Computed values

| compound | symmetry | case | experimental value | method | remark | result |
|---|---|---|---|---|---|---|
| rhombohedral Sc4As3S | R-3m | - | - | r²SCAN+rVV10 | - | K_0 96 GPa |
| Li2Ca | Fd-3m | - | - | r²SCAN | - | K_0 16 GPa |
| orthorhombic Zn2BeO3 | Cmc2_1 | - | - | HSE | - | calculated band-gap energy 3.9 eV |
| Er2Ti2O7 | Fd-3m | (110) surface | - | band alignment in G0W0 (on r²SCAN's bands) | 4f levels left out | G0W0 ionization potential 7.28 eV; E_vac − E_CBM (G_0W_0) 2.50 eV; height of the G0W0 conduction band minimum above the proton reduction level at pH 7 1.53 eV; E(O2/H2O) − E_VBM (G0W0, pH 7) 2.03 eV; min(HER margin, OER margin) at pH = 7 (G0W0, lowest-energy facet) 1.53 eV |
| cubic Nd3Ni6Ga2 | Im-3m | - | - | r²SCAN | - | density 8.44 g cm⁻³; formation energy ΔE_cp relative to the most competing phases 16 meV atom⁻¹; DOS(E_F) 0.74 per eV per atom |
| zircon-type ScPO4 | I4_1/amd | zinc at an interstitial site | - | the study of a defect (r²SCAN, against HSE06's band edges) | - | defect formation energy (DFE) with E_F at the center of the band gap, under defect-favoring growth conditions 2.65 eV; energy to form the interstitial from its elemental reservoir at a mid-gap Fermi level 2.65 eV |
| Heusler Ni2ZrGa | - | - | volume 14.21 Å³/atom (diffraction) | r²SCAN | - | volume per atom 14 Å³/atom |
| monoclinic K3TeF7 | Cm | - | - | G0W0@r²SCAN (with r²SCAN's spin-orbit coupling added) | - | calculated E_g^dir (G0W0+SOC) 7.76 eV; calculated energy difference between the lowest direct and fundamental quasiparticle gaps (G₀W₀ including spin–orbit coupling) 0.18 eV |
| tetragonal K5CuO2S | P4/mmm | - | - | r²SCAN+rVV10 | - | magnetic moment per atom 0.0 Bohr magnetons per atom |
| orthorhombic ScNb3C4 | Cmmm | - | - | r²SCAN | 100% if the elements aren't told apart | Wulff area fraction of the main facet family 67 % |
| orthorhombic Zr3CAs | Cmcm | - | - | r²SCAN | - | shear modulus 98 GPa; Young's modulus 243 GPa |
| rhombohedral NaYO2 | R-3m | - | NaYO2 (C2/c): volume 13.62 Å³/atom (diffraction) | r²SCAN | - | volume per atom 14 Å³/atom |
| tetragonal TlGaSe2 | I4/mcm | - | density 6.72 g/cm³ (TlSe type, high-pressure form II, directly measured density); TlGaSe2 (monoclinic, C2/c): band gap 1.95 eV (indirect) | r²SCANh | - | calculated smallest valence-to-conduction band separation at the same k-point 1.26 eV; calculated E_g^SOC 1.04 eV; density 6.74 g cm⁻³; formation energy ΔE_cp relative to the most competing phases 14 meV atom⁻¹ |
| monoclinic Ca2Mn2C2N | C2/m | - | - | r²SCAN | - | density 4.00 g cm⁻³; formation energy ΔE_cp relative to the most competing phases 68 meV atom⁻¹; cohesive energy E_c 4.78 eV atom⁻¹; DOS(E_F) 0.14 per eV per atom |
| HfMoNi6 | Pmm2 | - | - | r²SCAN | - | shear modulus 80 GPa; Young's modulus 215 GPa |
| pseudobrookite Fe2TiO5 | - | start: r²SCAN | - | DFT (r²SCAN) | - | r²SCAN bandgap before the G₀W₀ correction 1.70 eV |
| hexagonal Sr2Mg12Pt7 | P-6 | (20-21) facet | - | r²SCAN | - | γ_surf 1.1 J m-2 |
| monoclinic CuMg2V2O8 | P2_1/c | - | - | r²SCAN+U+rVV10 | - | E_form -2.4 eV atom⁻¹ |
| cubic In3AlO6 | Ia-3 | put: acceptor, on: cation, density: 19, kelvin: 700, level: hse06-edges | - | py-sc-fermi, on r²SCAN's energies with HSE06's band edges | - | log₁₀(p/cm⁻³) at 700 K 11.7; E_F − E_VBM (T = 700 K) 1.33 eV |
| wolframite InTaO4 | - | - | - | r²SCAN (on a learned potential's structures, which DFT didn't relax again where its forces were small, with any size correction from that potential's own relaxations) | - | lowest energy barrier for long-range migration of interstitial H 0.824 eV |
| palmierite-type Ba3(PO4)2 | - | - | density 5.25 g/cm³ | r²SCAN | - | density 5.23 g cm⁻³; cohesive energy E_c 5.87 eV atom⁻¹ |
| Ca6Cu2Sn7 | C2/m | - | - | r²SCAN | - | K_0 49 GPa |
| Ba7U7O24 | P1 | - | - | r²SCAN+U | the magnetic order is undecided | magnetic moment per atom 0.1 Bohr magnetons per atom |
| orthorhombic CdZn2Te2S | Cmc2_1 | - | - | derived from a search for surface states (r²SCAN+rVV10) | may differ on a face or cut of like energy | fraction of the bulk semilocal band gap retained at the surface 100 % |